According to PET-OMat-S (machine-learned potential), Nb2Mo2Co3 in P3m1 has a volume of 14.1 Å³/atom. At the DFT-PBEsol level, BaCaCdAs2 in Cmc21 shows a volume of 27.4 Å³/atom. At the DFT-HSE06 level, GaAl3P2As2 in Amm2 shows a volume of 21.6 Å³/atom. According to SevenNet-0 (machine-learned potential), YAgS2 in P2/m has a volume of 23.8 Å³/atom. At the DFT-r2SCAN level, NpCu2Ge2 in I4/mmm shows a volume of 17.0 Å³/atom. At the DFT-HSE06 level, Rb6TeSF2 in Fm-3m shows a volume of 32.4 Å³/atom. At the DFT-HSE06 level, YLu3W4N12 in C2 shows a volume of 15.2 Å³/atom. At the PET-OMAD-S (machine-learned potential) level, In2Te in P-3m1 shows a volume of 29.6 Å³/atom. According to DFT-PBEsol, YMnPdSi2 in I-4m2 has a volume of 15.7 Å³/atom. According to PET-MAD-S 1.6 (machine-learned potential), SrGeF6 in Fm-3m has a volume of 18.7 Å³/atom. According to DFT-PBEsol, RbNa5As2 in Immm has a volume of 31.4 Å³/atom. At the DFT-r2SCAN level, Ti6Ni3AgAl2 in I4mm shows a volume of 14.8 Å³/atom. According to DFT-r2SCAN, MgGa2GeN4 in Amm2 has a volume of 11.7 Å³/atom. At the SevenNet-0 (machine-learned potential) level, Sr3PdP4 in Immm shows a volume of 24.9 Å³/atom. At the SG4 level, HfNbN in P4/nmm shows a volume of 13.7 Å³/atom. According to DFT-PBEsol, RhAg8 in I4/mmm has a volume of 16.3 Å³/atom. At the SevenNet-l3i5 (machine-learned potential) level, Sc2AlSi2 in P4/mbm shows a volume of 17.4 Å³/atom. According to DFT-r2SCAN, TaNbCr4 in I-4m2 has a volume of 13.6 Å³/atom. According to DFT-r2SCAN, Ni2Cu2In3 in Fmm2 has a volume of 15.1 Å³/atom. At the DFT-PBEsol level, WSi3C4 in Cm shows a volume of 11.1 Å³/atom. At the N12 level, Ti3MoZn2 in Cmmm shows a volume of 15.3 Å³/atom. At the EAM (force field) level, Pt3Ag in R-3m shows a volume of 15.3 Å³/atom. Measurements on Pt3Ag (Pm-3m) find a volume of 14.83 Å³/atom (diffraction). At the r²SCAN+D3(BJ)-ATM level, MgY2Zn2Cd2 in C2/m shows a volume of 21.7 Å³/atom. According to DFT-r2SCAN, RuOs2P12 in P-1 has a volume of 15.6 Å³/atom.